Rb2AuCl (R-3m) by r2SCAN+D3(BJ) -> V/N 37.9 Å³/atom
LiNbO3-type MgTiO3 (R3c) by r²SCAN -> V/N 10.2 Å³/atom [experimental value: MgTiO3 (R-3): volume 10.26 Å³/atom (diffraction)]
ErPtSb (No. 216) by CHGNet 0.3.0 (machine-learned potential) -> V/N 23.7 Å³/atom
CsK<sub>4</sub>CuBi<sub>2</sub> (No. 166) by PET-OMat-S (machine-learned potential) -> V/N 40.9 Å³/atom
Ag<sub>4</sub>CuIn (No. 38) by PET-MAD-S 1.6 (machine-learned potential) -> V/N 17.2 Å³/atom
BaLaZr2N5 (P4/mmm) by PET-MAD-S 1.6 (machine-learned potential) -> V/N 16.2 Å³/atom
Li<sub>4</sub>CaBi<sub>2</sub> (No. 12) by MACE-MPA-0 (machine-learned potential) -> V/N 23.2 Å³/atom
Mn8Si (I4/mmm) by SevenNet-l3i5 (machine-learned potential) -> V/N 11.0 Å³/atom
W<sub>2</sub>Co (No. 140) by EAM (force field) -> V/N 14.5 Å³/atom
U2OsAl3 (P63/mmc) by mBEEF (remark: doubtful) -> V/N 17.5 Å³/atom
MgSn<sub>2</sub>O<sub>3</sub> (No. 59) by rVV10 -> V/N 18.4 Å³/atom
ordered Cd<sub>0.5</sub>Zn<sub>0.5</sub>S (No. 26) by MACE-MPA-0 (machine-learned potential) -> V/N 23.0 Å³/atom
CoAg<sub>2</sub>Cu (No. 160) by EAM (force field) -> V/N 14.6 Å³/atom
Pd<sub>4</sub>Pt<sub>4</sub>Zn<sub>3</sub> (No. 8) by PBEsol -> V/N 14.4 Å³/atom
Ta<sub>2</sub>Nb<sub>7</sub> (No. 12) by PBEsol -> V/N 17.6 Å³/atom
ZrIrSb (No. 111) by HSE12s+SOC -> V/N 21.3 Å³/atom
Ti3Te2Se (C2/m) by rev-vdW-DF2 (remark: doubtful: it relaxed to a cell whose proportions differ from the given one's by over 8%) -> V/N 21.3 Å³/atom
Sc<sub>5</sub>SnSe<sub>4</sub> (No. 87) by PET-OMAD-S (machine-learned potential) -> V/N 20.7 Å³/atom
Cu₂ZnGeS₂Se₂ (No. 1) by HSE06 -> V/N 20.4 Å³/atom
SrAsF (No. 63) by HSE06 -> V/N 20.9 Å³/atom
WCo<sub>2</sub>Ni (No. 139) by EAM (force field) (remark: doubtful: it relaxed to a cell whose proportions differ from the given one's by over 8%) -> V/N 12.1 Å³/atom
CrZrTaC<sub>3</sub> (No. 44) by r2SCAN+rVV10 -> V/N 11.2 Å³/atom
In3Ga3SSe5 (Cm) by HSE06+D3 -> V/N 27.2 Å³/atom
ordered Mo<sub>0.125</sub>W<sub>0.875</sub>N (No. 44) by PBEsol -> V/N 10.0 Å³/atom